Simulation summary

BeZn3S2Se2 (Pm)
functional: HSE06
calculated minimum direct band gap: 2.905 eV

V2MoCr (Fm-3m), uniaxially strained by -0.75% along [110]
functional: r²SCAN
electronic density of states near the Fermi level (within about 0.2 eV): 0.838 states/eV per atom
avg. Fermi velocity v_F: 5.097 10⁵ m/s

Hf2TiGeO8 (C222)
functional: LDA
calculated energy band gap: 2.9 eV

TiPS (Immm)
functional: r²SCAN
remark: without LO-TO splitting
maximum zone-center phonon frequency (no LO-TO splitting): 429 cm⁻¹

VIr (I41/amd)
functional: PET-OMAD-S (machine-learned potential)
volume: 13 Å³ per atom
experiment: VIr (P4/mmm): volume = 13.79 Å³/atom (diffraction)

Sc4Co (P-1)
functional: HSE06
calculated energy band gap: 0.0 eV

SrCaPb2TeSeS2 (Pm)
functional: HSE06
S–neighbour distance averaged over the 6 closest atoms: 3.015 Å
Se–neighbour distance averaged over the 6 closest atoms: 3.122 Å

Sr4As (Pm-3m)
functional: HSE06
calculated energy band gap: 0.0 eV

Au2AgCuIn2 (C2)
functional: r²SCAN
bulk elastic modulus: 99 GPa

RhSn2 (I4/mcm)
functional: PBEsol
ΔE_f: -0.5 eV atom⁻¹

D022 TaPd3 (I4/mmm), +1.5% (001) biaxial strain
functional: r²SCAN
lattice strain perpendicular to the (001) planes: -1.582 %

La2SbS (C2/m)
functional: r²SCAN+D3(BJ)
electronic density of states near the Fermi level (within about 0.4 eV): 0.438 states/eV per atom